When Ag_Ge in orthorhombic germanium(II) sulfide (Pnma) (6.25% Ag substitution) is calculated with rev-vdW-DF2, the theoretical maximum gap around the Fermi energy is 1.090 eV and the theoretical highest occupied to lowest unoccupied eigenvalue gap is 0.000 eV. As measured, undoped GeS (Pnma) has a band gap of 1.8 eV (300 K).
We ran PBE+D3 on tetragonal potassium aluminum telluride KAlTe2(101) surface (I4/mcm) (8.0 Å thick) and found that its E_vac − E_CBM is 2.7 eV.
We ran PBE on Zn substituting for B in In2BAs3 (P3m1) (under +3% of biaxial strain in the (0001) plane (on the ordered crystal's own axes), 1 in 4) (remark: doubtful: the cells may differ in a second way, such as a distortion that only some of them made, so their differences needn't come from the stated change) and found that its mean density of states in a window of roughly ±0.4 eV centred on EF is 0.190 states/eV per atom.
When orthorhombic palladium nickel boride PdNiB(100) surface (Pmn21) (6.1 Å thick) is calculated with PBE, the mean density of states in a window of roughly ±0.2 eV centred on EF is 0.573 states/eV per atom.
We ran PBEsol on orthorhombic manganese cobalt boride MnCoB2(100) surface (Pmn21) (4.5 Å thick) and found that its average distance from each atom to its closest neighbor is 1.938 Å, its film thickness measured between the outermost atomic centers is 3.047 Å and its minimum nearest-neighbour distance is 1.780 Å.
We ran GLLB-SC on a free-standing 2D crystal of rhombohedral hafnium zirconium titanium sulfide HfZrTiS6 (R3) (1L) and found that its orientationally averaged effective hole mass (harmonic average) is 0.276 m_e.
We ran HSE06@PBE on the (010) surface of GaAlNP (Cm) (7.0 Å film) and found that its theoretical lowest direct bandgap is 1.809 eV.
When rhombohedral CdTiO3 (cadmium metatitanate) (R3c) is calculated with PBE+U, the atomic volume is 12 Å³/atom. In the lab, CdTiO3 (Pna21) shows a volume of 11.03 Å³/atom (diffraction).
We ran HSE06 on V_S⁰ in a sheet of ordered GaSe0.5S0.5 (32-atom host supercell) (remark: doubtful) and found that its E_vac − E_CBM is 4.4 eV.
We ran PBE on rhombohedral PbSiGe2(11-20) surface (R3m) (6.3 Å thick) and found that its average distance from each atom to its closest neighbor is 2.485 Å, its film thickness measured between the outermost atomic centers is 5.254 Å and its minimum nearest-neighbour distance is 2.373 Å.
When Sn_Ga (site 2 of 2) in tetragonal intermetallic BaGa2 (P4/nmm) (on 1 of 16 sublattice sites) is calculated with r2SCAN+D3(BJ)-ATM+SOC, the mean density of states in a window of roughly ±0.4 eV centred on EF is 0.261 states/eV per atom.
We ran PBE on orthorhombic tantalum niobium germanide Ta2NbGe6(001) surface (C222) (6.8 Å thick) and found that its mean density of states in a window of roughly ±0.2 eV centred on EF is 0.951 states/eV per atom.
We ran WC on rock-salt magnesium selenide and found that its atomic volume is 21 Å³/atom.
When orthorhombic titanium platinum silicide TiPtSi(010) surface (Pnma) (9.5 Å thick) is calculated with PBE, the E_vac − EF is 4.7 eV.
When B substituting for Ge in ilmenite-type MnGeO3 (R-3) (1 in 8) is calculated with PBEsol (remark: doubtful: the moment doesn't fit the electron count, so bands are partly filled on this k-mesh), the total spin moment ms of the cell is 0.528 μ_B and the largest on-site spin moment is 4.331 μ_B.
When hexagonal scandium gold germanide ScAuGe(11-20) surface (P63mc) (4.3 Å thick) is calculated with PBEsol, the mean density of states in a window of roughly ±0.2 eV centred on EF is 0.482 states/eV per atom.
When In substituting for Zn in Be4PdZn (F-43m) (1 in 4) is calculated with TPSS, the mean density of states in a window of roughly ±0.4 eV centred on EF is 0.155 states/eV per atom.
We ran revPBE+D3(BJ) on the (110) facet of cubic InN (indium mononitride) (F-43m) (10.6 Å thick) and found that its valence band maximum below the vacuum level is 5.0 eV.
We ran PBE on a neutral Al vacancy (site 2 of 2) in AlF3 (Cmcm) (24-atom cell) and found that its theoretical maximum gap around the Fermi energy is 6.609 eV and its theoretical highest occupied to lowest unoccupied eigenvalue gap is 0.023 eV. Measurements on undoped AlF3 (R-3c) find a band gap of 11.0 eV (approximate value).
When monoclinic zirconium tantalum nitride ZrTaN2 (C2/m) is calculated with PBEsol, the min. optical phonon freq. at Γ (imag. as negative) is 125.5 1/cm.
We ran PBEsol on a sheet of GeSi3H (with Cl for the outermost H) and found that its valence band maximum below the vacuum level is 5.7 eV.
When Mo_Ta⁰ in trigonal TaMoS3Se (P3m1) (24-atom host supercell, chemical potentials taken from the elemental phases) is calculated with optB88-vdW (remark: doubtful: it includes the strain energy of another functional's geometry), the defect formation enthalpy ΔHf is 0.6 eV.
When orthorhombic intermetallic Ru2IrAg (Pmmm) is calculated with rSCAN, the mean density of states in a window of roughly ±0.4 eV centred on EF is 1.165 states/eV per atom.
When hcp aluminium (P63/mmc) is calculated with r2SCAN+rVV10, the mean density of states in a window of roughly ±0.4 eV centred on EF is 0.383 states/eV per atom.